First-principles data

When ZrSrTeO6 (P312) is calculated with PBEsol (remark: without LO-TO splitting), the highest phonon wavenumber at q = 0 (without LO–TO splitting) is 668 cm^-1.

We ran PBEsol on Pb3ZrPd2 (Fmm2) (remark: without LO-TO splitting) and found that its highest phonon wavenumber at q = 0 (without LO–TO splitting) is 164 cm^-1.

When Pb2SSe (R3m) is calculated with rVV10 (remark: without LO-TO splitting), the highest phonon wavenumber at q = 0 (without LO–TO splitting) is 192 cm^-1.

We ran r2SCAN on beta-USi2 (P6/mmm) (+3% biaxial strain in the (10-10) plane) (remark: without LO-TO splitting) and found that its highest phonon wavenumber at q = 0 (without LO–TO splitting) is 475 cm^-1.

When LaH2Cl (R-3m) is calculated with PET-OMAD-S+D3(BJ) (machine-learned potential) (remark: without LO-TO splitting), the highest phonon wavenumber at q = 0 (without LO–TO splitting) is 1096 cm^-1.

When Al5NiRu4 (C2/m) is calculated with PBEsol (remark: without LO-TO splitting), the highest phonon wavenumber at q = 0 (without LO–TO splitting) is 364 cm^-1.

We ran r2SCAN on TiFe2NiO6 (R3) (remark: doubtful; without LO-TO splitting) and found that its highest phonon wavenumber at q = 0 (without LO–TO splitting) is 677 cm^-1.

We ran SevenNet-l3i5+D3(BJ) (machine-learned potential) on ZrAl2SrO6 (R32) (remark: without LO-TO splitting) and found that its highest phonon wavenumber at q = 0 (without LO–TO splitting) is 772 cm^-1.

When In2B2PSb3 (P-4m2) is calculated with PET-OMat-S (machine-learned potential) (remark: without LO-TO splitting), the highest phonon wavenumber at q = 0 (without LO–TO splitting) is 502 cm^-1.

When Pt2SrBaO6 (P3m1) is calculated with SevenNet-l3i5 (machine-learned potential) (remark: without LO-TO splitting), the highest phonon wavenumber at q = 0 (without LO–TO splitting) is 680 cm^-1.

When SiHBr3 (P63) is calculated with LDA (remark: without LO-TO splitting), the highest phonon wavenumber at q = 0 (without LO–TO splitting) is 2230 cm^-1.

When Fe2PtCo2NiGa2 (P-4m2) is calculated with PBEsol (remark: without LO-TO splitting), the highest phonon wavenumber at q = 0 (without LO–TO splitting) is 272 cm^-1.

When Zn4Pb3S3Te4 (R3m) is calculated with PET-OMat-S (machine-learned potential) (remark: without LO-TO splitting), the highest phonon wavenumber at q = 0 (without LO–TO splitting) is 279 cm^-1.

When Ni2LuSi3 (I4/mmm) is calculated with PET-OMat-S (machine-learned potential) (remark: without LO-TO splitting), the highest phonon wavenumber at q = 0 (without LO–TO splitting) is 460 cm^-1.

We ran optB88-vdW on HfS2 (P-3m1) (on the lattice of HfSe2) (remark: without LO-TO splitting) and found that its highest phonon wavenumber at q = 0 (without LO–TO splitting) is 299 cm^-1. Measurements on unstrained HfS2 (P-3m1) find a highest zone-centre phonon of 338 cm⁻¹ (Raman at room temperature).

When Al5NiCoTa (Pmm2) is calculated with PBEsol (remark: without LO-TO splitting), the highest phonon wavenumber at q = 0 (without LO–TO splitting) is 418 cm^-1.